When Ru2CuAl6 (space group Immm) is calculated with MS0, the density of states within about 0.2 eV of the Fermi energy is 0.477 states/eV per atom.

When ordered Hf$_{1.5}$Ti$_{0.5}$Au$_{3}$ (space group Amm2) is calculated with PET-OMat-S (machine-learned potential), the V/N is 18.7 A^3/atom.

We ran LDA+U on Lu$_{3}$O$_{8}$ (space group P$\bar{6}$2m) and found that its density of states within about 0.4 eV of the Fermi energy is 0.948 states/eV per atom.

When Cd4MgSTe4 (space group R3m) is calculated with PBEsol, the bulk elastic modulus is 42 GPa.

We ran HSE06 on Zr$_{2}$NiGeSi (space group C2/m) (under biaxial strain of +2.4% in the (001) plane) and found that its density of states within about 0.2 eV of the Fermi energy is 0.370 states/eV per atom, its energy relative to the unstrained structure is 15.45 meV/atom and its mean in-plane stress σ$_{∥}$ (positive = tensile) is 6.287 GPa.

When cubic PbZrO3 (space group Pm-3m) is calculated with r2SCAN, the median optical transition energy is 6.360 eV.

When MgPt$_{5}$Sn (space group P4/mmm) is calculated with PET-OMat-S (machine-learned potential) (remark: without LO-TO splitting), the top zone-centre optical mode is 264 1/cm.

When orthorhombic CrB (+4.5% shear deformation between [001] and [010]) is calculated with PBEsol+DMFT, the largest lasting magnetic moment of any d shell in the paramagnetic regime is 0.211 μ_B, the largest unscreened (instantaneous) d-shell local moment is 1.869 μ_B and the quasiparticle mass renormalization is 1.258.

We ran r2SCAN on Mg$_{3}$SnSe$_{2}$Te$_{2}$ (space group R3m) and found that its conduction-band effective mass is 0.25 mₑ.

We ran LDA on ordered CdSe$_{0.2}$Te$_{0.8}$ (space group I$\bar{4}$m2) and found that its conduction-band effective mass is 0.04 mₑ.

When Ba$_{2}$YLuAu$_{2}$Te$_{6}$ (space group C2/m) is calculated with HSE06, the computed minimum direct energy gap is 1.426 eV.

Measurements on Au5Sn (R32) find a = 5.092, c = 14.333 Å (diffraction) and a density of 16300 kg/m³ (ζ'). When ζ′-Au$_{5}$Sn is calculated with r2SCAN, the unit-cell edge length a is 5.133 Å, the lattice constant c is 14.53 Å, the ρ is 16.58 g/cm^3, the mean nearest-neighbor separation is 2.932 Å, the shortest bond length from Sn to its first coordination sphere is 2.964 Å and the maximum distance from Sn to its first-shell neighbors is 2.973 Å.